DFT results

At the r2SCAN level, Sr$_{2}$SbVO$_{6}$ (#38) shows a net spin moment of 0.08 μB per atom.
According to PBE+D3(BJ), SbTe (#164) has a calculated energy gap between occupied and unoccupied states of 0.023 eV.
At the r2SCAN level, a neutral Co vacancy in quaternary Heusler VFeCoAl (F-43m) (32-atom cell) (remark: doubtful) shows an electronic DOS in a window of about ±0.4 eV centered on the Fermi energy of 0.470 states/eV per atom, a spin polarization near the Fermi level of 47.06 %, a total magnetic moment per cell of 4.99 μB and a maximum local spin moment of 1.515 μB.
According to PBEsol, ordered GaSb$_{0.25}$As$_{0.75}$ (#215) has an atomic volume of 24.1 A^3/atom.
At the r2SCAN level, ZnCd$_{2}$Hg$_{3}$S$_{3}$Te$_{3}$ (#8) shows a density ρ of 6.473 g cm⁻³, a mean NN distance of 2.541 Å, a unit-cell parameter a of 7.569 Å, a length of lattice vector b of 13.13 Å, a lattice parameter c of 7.510 Å and a lattice angle β of the conventional cell of 109.6 °.
At the GFN1-xTB (tight binding) level, Al10GaInAs12 (Amm2) shows a compression modulus of 66 GPa.
At the MACE-MPA-0 (machine-learned potential) level, a neutral Te vacancy defect (next to 3 As) in Ge$_{2}$SbAsTe$_{5}$ (#156) (36-atom supercell, referenced to the pure elements) (remark: doubtful: it includes the strain energy of another functional's geometry) shows a defect formation enthalpy ΔH$_{f}$ of 1.12 eV.
At the PBE level, a (11$\bar{2}$0) slab of strontium copper antimonide (SrCuSb) (#194) (thickness t = 8.9 Å) (remark: doubtful: it includes the strain energy of another functional's geometry) shows a γ$_{surf}$ of 0.74 J m-2.
At the revPBE level, In2Ga2PAs3 (C2) (remark: doubtful: it includes the strain energy of another functional's geometry) shows a formation energy of -0.29 eV per atom.
At the r2SCAN level, a sheet of HgGeBr3Cl3 (remark: doubtful) shows an ionization potential of 7.28 eV.
At the PBE+rVV10L level, a sheet of WReSe4 (Cm) (3 layers) shows a work function of 4.21 eV.
At the PBEsol level, the Pt-Cd-Al compound PtCdAl$_{4}$ (#12) shows an electronic DOS in a window of about ±0.4 eV centered on the Fermi energy of 0.314 states/eV per atom.
At the PET-OMAD-S (machine-learned potential) level, the Au-In-Ga compound Au$_{2}$InGa$_{2}$ (#194) shows an atomic volume of 19.9 A^3/atom.
According to HSE06, a (110) slab of MgCO$_{3}$ (#62) (thickness t = 9.4 Å) has an ionization potential of 7.94 eV.
At the PBEsol level, a neutral In vacancy in Ca4In2N (I41/amd) (28-atom cell, from the pure elements) shows a defect formation enthalpy ΔH$_{f}$ of 2.08 eV.
At the PBE level, a (100) slab of MnP-type PtGe (thickness t = 11.7 Å) shows a γ$_{surf}$ of 1.25 J m-2.
At the r2SCAN level, InAlNSb (#156) shows a formation energy of -0.09 eV per atom.
At the PBEsol level, neutral antisite As on the Sb sublattice (next to 4 Ga) in ordered In$_{0.25}$Ga$_{0.75}$As$_{0.5}$Sb$_{0.5}$ (#38) (32-atom supercell, referenced to the pure elements) (remark: doubtful: it includes the strain energy of another functional's geometry) shows a defect formation enthalpy ΔH$_{f}$ of -0.01 eV.
According to optB88-vdW, a neutral W-on-Ti antisite (site 1 of 2) in Ti2W3CN4 (P3m1) (40-atom cell, from the pure elements) (remark: doubtful: it includes the strain energy of another functional's geometry) has a defect formation enthalpy ΔH$_{f}$ of 1.93 eV.
According to PBEsol, Mg$_{3}$Zn$_{3}$Te$_{5}$Se (#157) has a compression modulus of 43 GPa.
According to PBEsol, a (100) slab of Cd$_{3}$S$_{2}$Se (#44) (thickness t = 8.4 Å) has an electron affinity of 4.34 eV.
At the Buckingham (force field) level, a (001) slab of titanium oxide (TiO$_{2}$) (#62) (thickness t = 18.0 Å) shows a γ$_{surf}$ of 0.74 J m-2. When TiO2 (rutile, P42/mnm) is measured, the mean surface energy is 2.2 J/m² (surface enthalpy).
At the HSE06@PBE level, a (11$\bar{2}$0) slab of PbSnSeTe (#160) (thickness t = 6.6 Å) shows a calculated lowest direct bandgap of 0.937 eV.
At the PBEsol level, As substituting for Te (next to 3 Sn) in zirconium tin telluride (ZrSn$_{3}$Te$_{8}$) (#166) (x_As = 6.25%) shows an electronic DOS in a window of about ±0.4 eV centered on the Fermi energy of 0.583 states/eV per atom.
According to PBE, a (110) slab of lithium gallium oxide (LiGaO$_{2}$) (#123) (thickness t = 8.5 Å) has an ionization potential of 5.70 eV.
According to PBEsol, a neutral native Ge interstitial in ordered Ge$_{0.7}$Si$_{0.3}$ (#8) (supercell of 30 atoms) has a maximum host-atom displacement of 1.471 Å.
According to r2SCANh, neodymium yttrium tantalum oxide (NdYTa$_{2}$O$_{8}$) (#3) has a net spin moment of 0.25 μB per atom.
According to PBEsol, a (010) slab of LaPt$_{2}$GeSi (#25) (thickness t = 10.8 Å) has a work function of 4.08 eV.
According to PET-MAD-S 1.6 (machine-learned potential), ordered Sn$_{0.25}$Si$_{0.75}$C (#215) has an atomic volume of 11.7 A^3/atom.
According to PBE+D3(BJ), indium antimonide (InSb) has an atomic volume of 35.5 A^3/atom. In the lab, it shows a volume of 33.85 Å³/atom (diffraction).
According to PBE+D3(BJ), a sheet of ordered In$_{0.5}$Ga$_{0.5}$S$_{0.5}$Se$_{0.5}$ (#8) (layer number N = 1) (remark: doubtful) has an ionization potential of 5.99 eV.
At the LDA level, a (010) film of Fe-Co compound Fe$_{3}$Co (~8 Å slab cut parallel to the {110} planes of the cubic parent structure) shows an electronic DOS in a window of about ±0.2 eV centered on the Fermi energy of 0.962 states/eV per atom, a spin polarization near the Fermi level of -47.83 % and a maximum local spin moment of 2.749 μB.